formula	symmetry	theory	remark	bulk modulus [GPa]	experiment
AsMg2N3	No. 36	LDA	-	145	-
AlNaSe2	No. 166	PET-OMat-S (machine-learned potential)	-	46	-
ordered Zr2As0.5P0.5	No. 74	GGA-PBEsol	-	140	-
TaPd2Cu	I4/mmm	PET-OMat-S (machine-learned potential)	-	214	-
BaCuSb	P-6m2	LDA	-	56	-
CoInNiSc	No. 216	GAM	-	102	-
Ga2In2P3Sb	No. 38	GGA-PBEsol	-	65	-
Bi2CaO6	No. 162	PET-OMAD-S (machine-learned potential)	-	82	-
BeHg2Zn2Te5	R3m	PET-MAD-S 1.6 (machine-learned potential)	-	44	-
F6HfNa2	No. 162	GGA-PBEsol	-	43	-
Rb2NaKH4	Cmmm	revPBE0	-	11	-
FeGa2N3Zr6	No. 12	GGA-PBEsol	-	150	-
CdK4P2	No. 166	PET-OMAD-S (machine-learned potential)	-	16	-
GaInLi2S3Se	No. 1	PET-OMat-S+D3(BJ) (machine-learned potential)	-	44	-
CaAl2C2	P-3m1	GGA-PBEsol	-	130	-
C3Y4	No. 220	SevenNet-l3i5 (machine-learned potential)	-	100	-
AuIr2Zn3	No. 65	GGA-PBEsol	-	205	-
P8SeS3	Cm	rVV10	-	29	-
Ba2O4Pt	No. 65	GGA-PBEsol	-	90	-
ordered WSi0.75Ge1.25	No. 44	PET-OMAD-S (machine-learned potential)	-	196	-
Ta4CuAg2	Cmmm	HSE	-	185	-
InPSSe3	No. 1	PET-OMAD-S (machine-learned potential)	-	19	-
BaPtGa2	R-3m	PET-OMat-S (machine-learned potential)	-	56	-
As3Cd3S2Sc3Se	No. 8	GGA-PBEsol	doubtful: it relaxed to a cell whose proportions differ from the given one's by over 8%	56	-
C3SiTa4	No. 25	HSE	-	255	-
InNaTe2	No. 164	GGA-PBEsol	-	32	-
Ni6SbSn	No. 187	PET-OMat-S (machine-learned potential)	-	168	-
GeLa4O4Pb3	No. 107	r²SCAN	-	63	-
α-B	No. 166	r²SCAN	-	215	B (alpha-B, rhombohedral, R-3m): bulk modulus 224 GPa (single crystal, single-crystal XRD under pressure)
Ag2MgSi2Sr	No. 164	HSE	-	64	-
Ge4Pb	No. 160	GGA-PBEsol	-	54	-
AsInN2Ti4	No. 187	PET-OMat-S (machine-learned potential)	-	147	-